Calculated properties

Formula & Symmetry & Theory & Remark & Result & experimental value \\
\hline
Fe4Ir2GaSn & P-4m2 & optB86b-vdW & doubtful: it includes the strain energy of another functional's geometry & E_f -0.10 eV per atom & - \\
CuInTe₂ & Pmn2₁, orthorhombic & HISS & - & calculated direct band gap 0.757 eV & CuInTe2 (I-42d): band gap = 0.93 eV (polycrystal, 295 K, diffuse reflectance) \\